Simulation summary

compound  space group  case  functional  remark  result  lab value
ZrMoC2  P4/mmm  -1.5% biaxial strain in the (001) plane  PET-OMAD-S (machine-learned potential)  -  energy relative to the unstrained cell 10.08 meV/atom; mean in-plane stress, positive in tension -9.850 GPa  -
HgZnSSe  R3m  -3.6% uniaxial strain along [0001], other dimensions held  PET-OMAD-S (machine-learned potential)  without LO-TO splitting  highest zone-center phonon 287 cm-1  -
MnP-type FeAs  Pnma, #62  +1.2% shear, axes [001] and [100]  GGA-PBE  -  largest spin moment on one atom 1.151 μB; energy relative to the unstrained cell 0.639 meV/atom; shear stress 1.257 GPa  unstrained FeAs (MnP type, Pnma): ordered moment 0.5 μB (for Fe, double-helical spin order)
NiCuAl6  P-6m2, #187  -  PET-OMat-S (machine-learned potential)  -  lowest optical phonon at the zone centre (negative if imaginary) -105.3 cm⁻¹  -
LiMg6GaO8  P4/mmm  +1% uniaxial strain along [110]  GGA-PBE  -  electron effective mass 0.42 m_e  -
TiReS2Se2  -  sheet  WC  -  density of states within about 0.2 eV of the Fermi level 0.336 states/eV per atom  -
In2GaNAs2  P3m1, #156  -  r²SCAN  -  density of states within about 0.2 eV of the Fermi level 0.095 states/eV per atom  -
Pt2Sn  P63/mmc, #194  10 GPa  GGA-PBEsol  -  density of states within about 0.2 eV of the Fermi level 0.407 states/eV per atom  -
Ca3MnNb2O9  P-3m1, #164  -  PBE+U  -  magnetic moment 0.33 μB/atom  -
ScZnTlC2  P-4m2, #115  in the ScZnInC2 lattice  GGA-PBEsol  -  mean distance to the nearest neighbour 2.226 Å; mean distance from the Tl site to its 6 nearest neighbours 2.512 Å  -
La2Ba2CuO6  I4/mmm, #139  -  MACE-MPA-0 (machine-learned potential)  without LO-TO splitting  highest zone-center phonon 610 cm-1  -
LiNb2O5  Cmmm, #65  +1.5% [010] uniaxial strain  GGA-PBE  -  density of states within about 0.2 eV of the Fermi level 0.223 states/eV per atom  -
AgBGe  P63/mmc, #194  -  LAK  -  calculated band gap 0.00 eV  -
Ga7P6As  Imm2, #44  +1% [100] uniaxial strain  DFT-LDA  doubtful  electron effective mass 0.08 m_e  -
Cu2ScGaO4  P-3m1, #164  -  GGA-PBE  doubtful  hole mass (harmonic mean over directions) 1.363 m_e  -
Zr3Mo2N5  R-3m  at 6 GPa  GGA-PBEsol  -  change in volume -1.902 %  -
HfPtS4  P2/m, #10  -  vdW-DF-C09  -  volume 19.6 Å³/atom  -
La2TiMnO6  Fm-3m, #225  -  DFT-LDA  -  density of states within about 0.2 eV of the Fermi level 0.288 states/eV per atom; spin polarisation near the Fermi level -96.88 %; largest spin moment on one atom 1.074 μB  -
Re2SSe3  P-3m1, #164  -  PBE+D3(BJ)  without LO-TO splitting  highest zone-center phonon 358 cm-1  -
Zr2TiSiO8  I-4m2, #119  -  revPBE  doubtful: it includes the strain energy of another functional's geometry  formation energy -2.96 eV/atom  -
InBeN  Cmce, #64  -  PET-MAD-S 1.6 (machine-learned potential)  -  volume 13.7 Å³/atom  -
MoTe2  -  freestanding sheet  HSE06@PBE  -  ionization potential 4.98 eV  -
Mo3Zr2N5  R-3m, #166  -  MACE-MPA-0 (machine-learned potential)  without LO-TO splitting  highest zone-center phonon 495 cm-1  -
FeCoO2  P4/mmm, #123  +0.75% equibiaxial strain in (001)  GGA-PBEsol  not the ground state  magnetic moment 1.73 μB/atom  -
B2NP  P-6m2  -  rev-vdW-DF2  -  formation energy 0.11 eV/atom  -
Mg4HfN4  P-43m  -  GGA-PBE  -  static dielectric constant 11.0  -
CaCdB4H16  Cmm2  -  HSE  -  calculated smallest direct gap 6.198 eV  -
Sr2CaWO6  Fm-3m, #225  -  PET-OMat-S (machine-learned potential)  -  volume 14.7 Å³/atom  Sr2CaWO6 (P21/c): volume 13.84 Å³/atom (293 K, diffraction)
Sn2SSe3  P3m1, #156  -  PBE+D3(BJ)  -  formation energy -0.40 eV/atom  -
TaNbO5  Cmcm, #63  -  GGA-PBE  -  lattice constant a 7.445 Å; lattice constant b 9.613 Å; lattice constant c 7.458 Å; density 4.403 g/cm³; mean distance to the nearest neighbour 1.913 Å  -
CdI2-type MgI2  -  -1.6% equibiaxial strain in (0001)  rVV10  -  energy relative to the unstrained cell 3.289 meV/atom; mean in-plane stress, positive in tension -0.981 GPa  -
Mg2ZnCl6  C2/m, #12  -  MACE-MPA-0+D3(BJ) (machine-learned potential)  -  volume 21.6 Å³/atom  -